Computed values

| compound | space group | functional | result | measured |
|---|---|---|---|---|
| cesium mercury selenide (Cs2HgSe2) | C2/m | GW (G0W0 from HSE06) | computed direct band gap 3.594 eV | Cs2HgSe2 (Pbam): optical gap 2.9 eV (powder, diffuse reflectance onset) |
| LiTiPtGa | P-43m | r2SCAN | density ρ 9.150 g/cm³; mean nearest-neighbour distance 2.602 angstrom; lattice parameter a 6.145 angstrom | - |
| Ru3NiAl4 intermetallic | Cmmm | r2SCAN-L | mean atomic volume 13.0 Å³/atom | - |
| YInSe3 | R3m | HSE06+D3(BJ) | computed direct band gap 1.530 eV | - |